DFT results

Compound & Symmetry & Case & experiment & Theory & Remark & Result \\
\hline
TaBiO$_{4}$ & I4$_{1}$/a & - & - & DFT-r2SCAN & without LO-TO splitting & highest-frequency Γ mode without LO–TO splitting 808 cm-1 \\
ZnMgSrF$_{6}$ & P$\bar{3}$1c & holes & - & HSE06+SOC & The holes are so heavy that they may hop rather than move in bands, which the calculation assumes & thermopower at 300 K for a doping level of 1e+18 cm⁻³ 815 μV K⁻¹; thermopower at 300 K for a doping level of 1e+19 cm⁻³ 617 μV K⁻¹; thermopower at 300 K for a doping level of 1e+20 cm⁻³ 419 μV K⁻¹; thermopower at 300 K for a doping level of 1e+21 cm⁻³ 223 μV K⁻¹ \\
Bi2Hg3S2Cl8 & C2/m & - & volume 26.40 Å³/atom (293 K, diffraction) & r²SCAN+rVV10 & - & volume 26.5 A^3/atom \\
CuGa$_{2}$O$_{10}$Se$_{3}$ & Pmna & - & - & r²SCAN and HSE06 & has imaginary modes & highest LO frequency of the IR-active modes 887 cm-1 \\